Calculated properties

Task: estimate the r2SCAN result for WC-type niobium nitride(11$\bar{2}$0) (8.8 Å thick layer).
Answer: density of states within about 0.2 eV of the Fermi level 0.519 states/eV per atom

Task: estimate the vdW-DF-cx result for V$_\text{C}^{0}$ in C1 Si6 Sn1 (R3m) (32-atom supercell, referenced to the pure elements) (remark: doubtful: it includes the strain energy of another functional's geometry).
Answer: formation energy -0.99 eV

Task: estimate the LDA result for zinc-blende cadmium telluride(110) (F$\bar{4}$3m) (14.0 Å thick layer).
Answer: surface energy 0.34 J/m2

Q: What does LDA give for a nanosheet of zinc thiogallate (R$\bar{3}$m) (2 layers thick)?
A: The electron affinity is 4.46 eV.

Task: estimate the r2SCAN result for a neutral F vacancy in LiF (Fm-3m) (32-atom cell).
Answer: net spin moment of the cell 1 μB and largest spin moment on one atom 0.010 μB

Q: What does WC give for B19 MoPt(100) (6.7 Å thick layer)?
A: The computed band gap is 0.00 eV.

Q: What does PBEsol give for the (100) surface of Si2CGe (Pmn21) (5.0 Å film)?
A: The mean distance to the nearest neighbour is 2.002 Å, the distance between the film's outermost nuclei is 4.685 Å and the shortest distance between two atoms is 1.824 Å.

Task: estimate the RPBE result for the (11-20) surface of Si2GeSn (P3m1) (8.1 Å film, hydrogen-capped) (remark: doubtful: it includes the strain energy of another functional's geometry).
Answer: surface energy relative to the bulk and H2 molecules 0.186 J/m²

Task: estimate the r2SCAN result for V$_\text{C}^{0}$ (site 7 of 8) in C8 Hf1 Si7 (Pm) (supercell of 32 atoms) (remark: doubtful: the moment doesn't fit the electron count, so bands are partly filled on this k-mesh).
Answer: computed gap between filled and empty levels 0.000 eV

Task: estimate the PBEsol result for iron(II) fluoride (P4$_2$/mnm) (remark: not the ground state).
Answer: computed band gap 0.00 eV

Task: estimate the SevenNet-0 (machine-learned potential) result for As substituting for O (site 1 of 2) in Li2TaNbO6 (R3) (1 in 24).
Answer: substitution energy 5.38 eV

Q: What does PBEsol give for the (010) surface of BaN2 (C2/c) (4.4 Å film)?
A: The work function is 1.76 eV.

Task: estimate the PBEsol result for H$_\text{i}^{0}$ in Cu2 S2 Sr1 (I4/mmm) (supercell of 45 atoms).
Answer: largest shift of a host atom 0.252 Å

Q: What does PBE+D3(BJ) give for a nanosheet of tin monoxide (Pmn2$_1$) (4 layers thick)?
A: The mean distance to the nearest neighbour is 2.157 Å, the height between the outermost atoms is 19.96 Å and the mean spacing of the layers is 5.754 Å.

Q: What does PBE+D3(BJ) give for the (010) surface of PbSn3O8 (Cmmm) (6.9 Å film)?
A: The computed smallest direct gap is 0.596 eV.

Q: What does PET-OMat-S+D3(BJ) (machine-learned potential) give for zirconium germanate(100) (C2/m) (5.6 Å thick layer)?
A: The surface energy is 0.80 J/m2.

Q: What does LDA give for a nanosheet of boron phosphide (P6$_3$/mmc) (1-layer slab)?
A: The ionization energy is 5.27 eV.

Task: estimate the PBEsol result for the (001) surface of IrCoSi2 (P21) (13.7 Å film).
Answer: mean distance to the nearest neighbour 2.345 Å, distance between the film's outermost nuclei 12.06 Å and shortest distance between two atoms 2.284 Å

Q: What does LDA give for Cu substituting for Hg (next to 1 S and 3 Te) in Hg2STe (R3m) (1 in 14) (remark: doubtful: it includes the strain energy of another functional's geometry)?
A: The substitution energy is -0.11 eV.

Task: estimate the r²SCANh result for cadmium hafnate (R3c).
Answer: computed band gap 3.96 eV

Q: What does revPBE give for Pd3 Rb2 Se4(010) (Fddd) (11.1 Å thick layer) (remark: doubtful: it includes the strain energy of another functional's geometry)?
A: The surface energy is 0.60 J/m2.

Task: estimate the PBE result for the (100) surface of LaAuAl3 (I4mm) (6.6 Å film).
Answer: work function 3.91 eV

Task: estimate the PBEsol result for Cd6 S1 Se1 Te4 (Cm).
Answer: hole mass (harmonic mean over directions) 0.159 m_e and energy of mixing from Cd6S5Se and Cd6Te5Se in the Cm structure 10.82 meV/atom

Task: estimate the HSE06@PBE result for the (100) surface of Ge2Si (C2/m) (5.9 Å film, hydrogen-capped).
Answer: computed band gap 2.11 eV

Q: What does PBE give for Be2 Cd2 S3 Te1(11$\bar{2}$0) (P3m1) (5.9 Å thick layer)?
A: The surface energy is -0.01 J/m2.

Task: estimate the MACE-MPA-0 (machine-learned potential) result for YSc2AlN4 (R3m).
Answer: elastic constant C44 125.5 GPa

Task: estimate the PBE result for C1b MnPtSb.
Answer: density of states within about 0.4 eV of the Fermi level 0.280 states/eV per atom, spin polarisation near the Fermi level 72.03 % and largest spin moment on one atom 3.807 μB
Measurements on it find an ordered moment of 4.02 μB (for Mn, XMCD sum rules).

Task: estimate the PBEsol result for molybdenum phosphide(11$\bar{2}$0) (P$\bar{6}$m2) (8.1 Å thick layer).
Answer: density of states within about 0.2 eV of the Fermi level 0.906 states/eV per atom

Task: estimate the optB88-vdW result for the (110) surface of HfSnS4 (Imma) (7.7 Å film).
Answer: ionization energy 6.38 eV

Task: estimate the HSEsol result for bismuth oxyselenide(101) (I4/mmm) (7.5 Å thick layer).
Answer: ionization energy 5.38 eV
In experiments on Bi2O2Se (I4/mmm), the ionisation energy is 5.1 eV (n-type, valence band level).

Q: What does LDA give for KLaTi2O6 (P4/mmm)?
A: The computed widest gap near the Fermi level is 1.822 eV and the computed gap between filled and empty levels is 1.822 eV.

Q: What does LDA give for a nanosheet of cerium tritelluride (Cmcm) (1-layer slab) (remark: doubtful)?
A: The work function is 4.97 eV.